r²SCAN predicts that a (001) slab of orthorhombic SrGd2O4 (Pnma) has a surface energy of 0.90 J/m². r²SCAN+U gives monoclinic Ba2V3O8(OH) (P2_1/m) a largest atomic moment of 1.52 μB, a magnetisation of 0.00 T and a lead of parallel spins over the best other order of -10 meV per magnetic atom. the Bethe-Salpeter equation for an X-ray absorption spectrum (on r²SCAN's bands) predicts that xenotime-type ScPO4 has a cross-section at the first peak of the O K edge by the Bethe-Salpeter equation of 1.15 Mb. phonons at Γ and the response to a field (r²SCAN+rVV10) gives PbIn2S4 (Pnma) a static permittivity, as AMSET was given it of 57.0 and a polar phonon's effective energy of 25 meV. r²SCAN gives a (311) slab of Hägg carbide (Fe5C2) a surface energy of 2.21 J/m². AMSET without the carriers' screening of phonons (r²SCAN's bands fitted to HSE06's, with spin-orbit coupling) gives Ba4In2Te2Se5 (Imm2) (temperature: 600, bands: hse06, carriers: electrons, doping: 19) a mobility of electrons at 600 K by AMSET of 11 cm²/(V s), a mobility of electrons at 600 K by AMSET along the second-best axis of 6 cm²/(V s), a share of polar phonons in the pure crystal's scattering of electrons at 600 K of 96 %, a rate at which polar phonons scatter electrons in the pure crystal at 600 K of 364.5 per ps, a mobility with 10¹⁹ electrons per cm³ at 600 K by AMSET of 10 cm²/(V s) and a conductivity with 10¹⁹ electrons per cm³ at 600 K by AMSET of 16 S/cm. r²SCAN gives monoclinic Ba2GeAs2 (P2_1/c) a density of 5.19 g/cm³, an energy above competing phases of -16 meV/atom and a cohesive energy of 3.84 eV/atom. Boltzmann equation in r²SCAN predicts that trigonal Mg3BiSb (P3m1) has a mean width of the phonons, as a share of their frequency, at 300 K by the Boltzmann equation in r2SCAN of 9.60 %. r²SCAN predicts that tetragonal AgGaGeS4 (I-4) has a lattice thermal conductivity in its best direction at 300 K by the Boltzmann equation in r2SCAN of 2.78 W/(m K). r²SCAN with independent particles and HSE06's gap, at long wavelengths predicts that hexagonal BaSnGe3O9 (P-6c2) (gap: HSE06, wavelength: 589, thickness: 500) has a long-wave refractive index by independent particles of 1.699 and a long-wave birefringence by independent particles of 0.003. HSE06+D3 predicts that stannite-type Cu2CdSiTe4 has a calculated least direct gap of 1.48 eV, a calculated band gap with spin-orbit coupling of 1.19 eV, a density of 6.03 g/cm³ and an energy above competing phases of -12 meV/atom. Experimentally, it has a density of 5.86 g/cm³ (stannite, 300 K, X-ray). r²SCAN+rVV10 predicts that GeSb4S7 (P-3m1) has a magnetic moment of 0.00 μB per atom. r²SCAN predicts that a (114) slab of tetragonal TaCo4Ga3 (I4/mmm) has a work function of 4.71 eV. r²SCAN with spin-orbit coupling predicts that anti-CdI2-type Ta2C has an inversion energy by r2SCAN (negative if inverted) of -2.17 eV. r²SCAN+U gives triclinic Na4Fe(P3O9)2·2H2O (P-1) a bulk modulus of 32 GPa. r²SCAN+DMFT at 600 K with a fixed double counting gives monoclinic Co7Ga3 (C2/m) a resistivity's change with a tenth of the assumed scattering rate of 11 % and a paramagnet's electronic thermal conductivity at 600 K by DMFT of 10.1 W/(m K). DD-RSH-CAM with spin-orbit coupling gives trigonal LaZnGeH (P3m1) a calculated band gap of 0.42 eV. r²SCAN predicts that Hf3TiIn2C2 (P3m1) has a bulk modulus of 137 GPa. r²SCAN predicts that the (11-4) surface of CdGa4As4S (Cm) has a surface energy of 0.64 J/m². Boltzmann equation in the hybrid HSE06 gives orthorhombic YMoO3 (Pnma) (remark: without scattering by spins) a ratio of the best direction's lattice thermal conductivity to the worst's at 300 K by the Boltzmann equation in HSE06 of 1.50, a lattice thermal conductivity in its worst direction at 300 K by the Boltzmann equation in HSE06 of 2.08 W/(m K) and a mean lattice thermal conductivity in HSE06 at 300 K of 2.46 W/(m K). r²SCAN predicts that hexagonal Sc2GeN (P6_3/mmc) has a volume of 15.4 Å³ per atom. r²SCAN+rVV10 gives anti-Ruddlesden-Popper Sr4P2O (I4/mmm) a magnetic moment of 0.00 μB per atom. r²SCAN predicts that cubic ZnIn5S8 (F-43m) has a density of 4.68 g/cm³, an energy above competing phases of 44 meV/atom, a cohesive energy of 3.40 eV/atom and a states at Fermi level of 0.20 per eV per atom. r²SCAN+rVV10 predicts that Ag2CdSnSe3S (Cm) has a volume of 26.6 Å³ per atom. Boltzmann equation in r²SCAN+U predicts that Ca2MnTiO6 (P21/c) (remark: without scattering by spins) has a ratio of the lattice thermal conductivity in r2SCAN+U at 300 K in the best direction to that in the worst of 1.11, a lattice thermal conductivity in r2SCAN+U at 300 K in the worst direction of 6.76 W/(m K) and a mean lattice thermal conductivity at 300 K by the Boltzmann equation in r2SCAN+U of 7.06 W/(m K). Boltzmann equation in r²SCAN+D4 predicts that rhombohedral Bi8Te3 (R-3m) has a share of the lattice thermal conductivity that is tunnelling between modes at 300 K by the Boltzmann equation in r2SCAN of 7.98 % and a mean width of the phonons, as a share of their frequency, in r2SCAN with dispersion forces at 300 K of 1.5 %. r²SCAN gives the (081) surface of Li6Sr5 (Cmmm) a work function of 2.73 eV. r²SCAN predicts that monoclinic La2Pd6Sb (C2/m) has a shear modulus of 28 GPa and a Young's modulus of 78 GPa. r²SCAN gives hexagonal ScHf (P-6m2) (remark: the magnetic order is undecided) a magnetic moment of 0.11 μB per atom. r²SCAN gives monoclinic OsSbTe (P2_1/c) a formation energy of -0.13 eV per atom. harmonic phonons in HSE06 (as a correction to r²SCAN's) gives spinel CdGa2O4 a mean phonon frequency by HSE06 of 350 cm⁻¹, a zero-point energy by HSE06 of 65.1 meV per atom, a lowest phonon among the waves that double the cell (negative if imaginary) by HSE06 of 70 cm⁻¹ and a highest phonon by HSE06 of 726 cm⁻¹. r²SCAN gives zinc-blende ZnS (F-43m) a volume of 19.6 Å³ per atom. As measured, it has a volume of 19.09 Å³/atom (diffraction).